Simulation summary

r2SCAN predicts that Rh12Bi6Te17Se (space group No. 1) has a lattice constant a of 9.663 angstrom, a unit-cell edge length b of 9.665 angstrom and a c-axis lattice parameter of 9.674 angstrom. MVS predicts that a sheet of Sn2Ge2S3Se5 (space group Pm) (1 layer) has a computed E_gap of 1.2 eV. HSE06 gives an Ag2CdSiS3Se(010) slab (space group No. 8) (3.9 Å thick) a γ_surf of 0.4 J m-2. r2SCAN predicts that a (101) film of Zr2Ge (about 10 Å thick, with Si for the outermost Ge) has a DOS within ~0.2 eV of EF of 0.709 states/eV per atom. r2SCAN predicts that Cu substituting for Pt in PtGaGe (space group F-43m) (1 in 8) has a substitution energy E_sub of 1.5 eV. PBEsol gives a neutral Ga vacancy in Ba3Zn4Ga2 (space group C2/m) (27-atom cell) a DOS within ~0.4 eV of EF of 0.858 states/eV per atom. In experiments on YFe4Si2 (P42/mnm), a = 7.179, c = 3.777 Å (polycrystal, 100 K, neutron powder diffraction). PBEsol predicts that YFe4Si2 (space group P42/mnm) has a lattice constant a of 6.999 angstrom, a c-axis lattice parameter of 3.685 angstrom, a density of 6.778 g cm⁻³, a mean distance to the closest neighbouring atom of 2.390 angstrom and a shortest interatomic distance d_min of 2.326 angstrom. LDA predicts that NiB (space group Cmcm) has a DOS within ~0.4 eV of EF of 0.319 states/eV per atom.